DFT results

Nb1 Si4 Ti2 Zr1 [No. 65] was studied in PET-OMat-S (machine-learned potential), where its lowest optical phonon at the zone centre (negative if imaginary) equals -69.25 cm⁻¹.

Within PET-OMAD-S (machine-learned potential), ordered Zr0.5Ti0.5Ge [No. 59] is found to have a lowest optical phonon at the zone centre (negative if imaginary) of -53.37 cm⁻¹.

Within PET-OMAD-S (machine-learned potential), Cd1 Te1 (+1% equibiaxial strain in (110)) is found to have a lowest optical phonon at the zone centre (negative if imaginary) of 139.8 cm⁻¹.

Within DFT-PBE, O2 Rb2 Sn1 [No. 19] (-1.5% equibiaxial strain in (001)) is found to have a lowest optical phonon at the zone centre (negative if imaginary) of 28.91 cm⁻¹.

Within DFT-PBE, ordered AlP0.6As0.4 [No. 160] (+2% [0001] uniaxial strain) is found to have a lowest optical phonon at the zone centre (negative if imaginary) of 60.94 cm⁻¹.

Within DFT-PBEsol, Nb1 P1 [No. 109] ((001) plane strained biaxially by +2.25%, remaining dimensions unchanged) is found to have a lowest optical phonon at the zone centre (negative if imaginary) of 169.6 cm⁻¹.

Within SevenNet-0 (machine-learned potential), ordered MnS0.5Te0.5 [No. 11] is found to have a lowest optical phonon at the zone centre (negative if imaginary) of 44.17 cm⁻¹.

Within SevenNet-l3i5 (machine-learned potential), ordered Mg0.5Hg0.5Se [No. 160] (in the unit cell of MgHgS2) is found to have a lowest optical phonon at the zone centre (negative if imaginary) of 19.28 cm⁻¹.

Within SevenNet-l3i5 (machine-learned potential), Na2 Nb1 O6 Ta1 [No. 146] is found to have a lowest optical phonon at the zone centre (negative if imaginary) of 71.31 cm⁻¹.

Within PET-MAD-S 1.6 (machine-learned potential), Pb2HfTiO6 [Pmm2] (+0.5% biaxial strain in the (001) plane) is found to have a lowest optical phonon at the zone centre (negative if imaginary) of -68.29 cm⁻¹.

Within DFT-r2SCAN, Ba3 N1 Sb1 [No. 221] (in the unit cell of Sr3NSb) is found to have a lowest optical phonon at the zone centre (negative if imaginary) of -295.9 cm⁻¹.

wurtzite AlP [P63mc] (-1% biaxial strain in the (0001) plane) was studied in GFN1-xTB (tight binding), where its lowest optical phonon at the zone centre (negative if imaginary) equals 92.30 cm⁻¹.

Within MACE-MPA-0+D3(BJ) (machine-learned potential), S3 Se1 Sn1 Ti1 [No. 156] (+0.8% equibiaxial strain in (0001)) is found to have a lowest optical phonon at the zone centre (negative if imaginary) of 28.86 cm⁻¹.

Within PET-OMat-S (machine-learned potential), Ag1 Au1 In2 [No. 65] is found to have a lowest optical phonon at the zone centre (negative if imaginary) of -44.49 cm⁻¹.

Within DFT-r2SCAN, Cd1 O3 Zn2 [No. 186] (+1.6% [0001] uniaxial strain) is found to have a lowest optical phonon at the zone centre (negative if imaginary) of 28.93 cm⁻¹.

I6 Pb2 Rb1 Tl1 [No. 123] was studied in PET-MAD-S 1.6 (machine-learned potential), where its lowest optical phonon at the zone centre (negative if imaginary) equals -38.61 cm⁻¹.

Within DFT-r2SCAN, CaCN2 [R-3m] is found to have a lowest optical phonon at the zone centre (negative if imaginary) of 251.8 cm⁻¹.

Within optB88-vdW, MnZnS2 [P-3m1] (remark: not the ground state) is found to have a lowest optical phonon at the zone centre (negative if imaginary) of 86.60 cm⁻¹.

Within PET-MAD-S 1.6 (machine-learned potential), FeSi-type RuSi [No. 198] ((001) plane strained biaxially by +3%, remaining dimensions unchanged) is found to have a lowest optical phonon at the zone centre (negative if imaginary) of 132.7 cm⁻¹.

Ge2 W1 [No. 139] (at 1.5 GPa) was studied in DFT-PBEsol, where its lowest optical phonon at the zone centre (negative if imaginary) equals 173.8 cm⁻¹.

Within DFT-PBEsol, ordered Ga0.5Al0.5N [No. 166] is found to have a lowest optical phonon at the zone centre (negative if imaginary) of 194.6 cm⁻¹, a mean electronic relative permittivity of 6.321, a long-wavelength refractive index (mean over directions) of 2.514 and a birefringence (extraordinary less ordinary index) of 0.012. Experimentally, Ga0.5Al0.5N (alloy, P63mc) has an electronic permittivity of 4.4 (film, in the basal plane, infrared ellipsometry).

Within MACE-MPA-0+D3(BJ) (machine-learned potential), wurtzite MgTe [No. 186] ((0001) plane strained biaxially by +1.5%, remaining dimensions unchanged) is found to have a lowest optical phonon at the zone centre (negative if imaginary) of 34.46 cm⁻¹.

Ca1 Ga1 Ge1 H1 [No. 156] was studied in DFT-PBE, where its lowest optical phonon at the zone centre (negative if imaginary) equals 133.4 cm⁻¹.

Within SevenNet-0 (machine-learned potential), HfZrB2 [P4/mmm] is found to have a lowest optical phonon at the zone centre (negative if imaginary) of 115.8 cm⁻¹.

Mg2YCAs [P4mm] was studied in DFT-PBEsol (remark: doubtful: it relaxed to a cell whose proportions differ from the given one's by over 8%), where its lowest optical phonon at the zone centre (negative if imaginary) equals 58.86 cm⁻¹.

ordered Ge0.25Si0.75 [No. 31] (+0.75% equibiaxial strain in (001)) was studied in DFT-PBEsol, where its lowest optical phonon at the zone centre (negative if imaginary) equals 97.27 cm⁻¹.

Co1 Fe2 Pt1 [No. 71] was studied in PET-OMat-S (machine-learned potential), where its lowest optical phonon at the zone centre (negative if imaginary) equals 54.08 cm⁻¹.

Within PET-OMat-S (machine-learned potential), In1 Ni4 [No. 187] is found to have a lowest optical phonon at the zone centre (negative if imaginary) of 42.11 cm⁻¹.

O3 W1 [No. 129] (+3% [110] uniaxial strain) was studied in DFT-PBEsol (remark: doubtful), where its lowest optical phonon at the zone centre (negative if imaginary) equals -374.7 cm⁻¹.

Within PET-OMat-S (machine-learned potential), P2WO8 [Pnnm] is found to have a lowest optical phonon at the zone centre (negative if imaginary) of 61.63 cm⁻¹.

ordered CdS0.5Se0.5 [No. 156] (+1.5% equibiaxial strain in (0001)) was studied in DFT-PBEsol, where its lowest optical phonon at the zone centre (negative if imaginary) equals 37.88 cm⁻¹.

ordered Hf0.75Zr0.25Se2 [No. 111] was studied in DFT-PBEsol, where its lowest optical phonon at the zone centre (negative if imaginary) equals -28.83 cm⁻¹.